Calculated properties

[PET-OMAD-S (machine-learned potential)] Ir₂RuSc₃P₃ (#38): V/N = 14.7 Å³/atom
[DFT-LDA] ordered In₀.₅Ga₀.₅P (#156): V/N = 22.3 Å³/atom
[rVV10] trigonal Te (P3221), -2.25% biaxial strain in the (0001) plane: V/N = 34.3 Å³/atom; vs experiment: unstrained Te (P3121): volume 34.00 Å³/atom (diffraction)
[PET-OMat-S+D3(BJ) (machine-learned potential)] GaIn₂As₃ (#156), +4.5% biaxial strain in the (0001) plane: V/N = 28.5 Å³/atom
[rev-vdW-DF2] PbSiS₂F₂ (#31): V/N = 20.6 Å³/atom
[AM05] Zn₄CuO₅ (#119) (remark: doubtful): V/N = 11.7 Å³/atom
[DFT-LDA] GeSiCSn (R3m), +2% uniaxial strain along [0001]: V/N = 18.0 Å³/atom
[PW91] GaInAsBi (#160): V/N = 31.8 Å³/atom
[PBE+D3(BJ)] ordered InTe₀.₂₅Se₀.₅S₀.₂₅ (#156), P3m1 order with 25% unlike pairs: V/N = 30.1 Å³/atom
[r²SCAN] ordered Hf₀.₂₅Zr₀.₅Ti₀.₂₅O₂ (#121), +1.5% uniaxial strain along [110]: V/N = 11.0 Å³/atom
[GGA-PBEsol] AlGaCu (#69), +3% biaxial strain in the (001) plane: V/N = 15.2 Å³/atom
[vdW-DF] V2WTa (Fm-3m): V/N = 15.7 Å³/atom